At the GFN1-xTB (tight binding) level, CoNiSi<sub>4</sub> (space group No. 166) shows a mean atomic volume of 14.2 Å³/atom.

At the r²SCAN level, AgCu<sub>2</sub>Sb (space group No. 216) (at 6 GPa) shows a mean atomic volume of 15.7 Å³/atom.

At the SevenNet-l3i5 (machine-learned potential) level, ZnReS<sub>4</sub> (space group No. 10) (at 6 GPa) (remark: doubtful: it relaxed to a cell whose proportions differ from the given one's by over 8%) shows a mean atomic volume of 16.0 Å³/atom.

In the lab, unstrained Ti5Ga4 (P63/mcm) shows a volume of 16.21 Å³/atom (diffraction). According to MACE-MPA-0 (machine-learned potential), Ti<sub>5</sub>Ga<sub>4</sub> (space group No. 193) (+2% uniaxial strain along [0001]) has a mean atomic volume of 16.3 Å³/atom.

According to PET-OMat-S (machine-learned potential), PdSi2 (space group P63/mmc) has a mean atomic volume of 15.4 Å³/atom.

According to SevenNet-l3i5 (machine-learned potential), RuWO5 (space group Amm2) has a mean atomic volume of 13.5 Å³/atom.

According to optB88-vdW, TaMo3S8 (space group P-6m2) has a mean atomic volume of 18.8 Å³/atom.

Measurements on ZnS (F-43m) at ambient pressure find a volume of 19.09 Å³/atom (diffraction). According to GGA-PBE, zinc-blende ZnS (space group No. 216) (at 6 GPa) has a mean atomic volume of 18.8 Å³/atom.